* Y-211 (BaY₂CuO₅): DFT-r2SCAN formation enthalpy -2.99 eV per atom; vs experiment: formation enthalpy = -2656 kJ/mol (orthorhombic Pnma, 298 K, dissolution calorimetry)
* CuReN2 (P63/mmc): DFT-r2SCAN negative of the reaction energy for O₂ uptake 4.27 eV per molecule, first-step O₂ uptake by mass 11.5 %
* KRh₂Zn₂B (P4/mmm): DFT-r2SCAN calculated density 6.32 g cm⁻³, energy above the convex hull of competing phases 110 meV atom⁻¹, E_coh per atom 3.74 eV per atom, density of states at the Fermi level 0.14 per eV per atom
* BaFeF₄ (I4/mcm): r²SCAN+U calculated density 4.38 g cm⁻³; vs experiment: BaFeF4 (Cmc21): density = 4.74 g/cm³
* LiOH·4H₂O (P1): r²SCAN+D4 calculated density 1.58 g cm⁻³, energy above the convex hull of competing phases 33 meV atom⁻¹
* LuY3S4I4 (Cmm2): DFT-HSE06 theoretical lowest direct bandgap 3.50 eV
* CdTcI₂Cl₄ (P1̄): HSE06+D3 largest local moment 2.02 μB, volume magnetization μ0M 0.00 T
* GaTeI (Pmn21): DFT-PBE theoretical lowest direct bandgap 1.50 eV
* RbSrCl₃ (Cmcm): r²SCAN+rVV10 theoretical lowest direct bandgap 5.96 eV
* farringtonite-type Co₃(PO₄)₂ (P2₁/c): r²SCAN+U theoretical energy gap 3.58 eV
* AlV2O4 (I41md), element: V: PBEsol+U+V mean U_LR 6.31 eV, average metal–ligand intersite Hubbard V from linear response 1.02 eV, fraction of d character at the top of the valence band in PBEsol+U+V 83 %
* AgHg₂AuO₄ (P1̄): DFT-HSE06 theoretical lowest direct bandgap 1.71 eV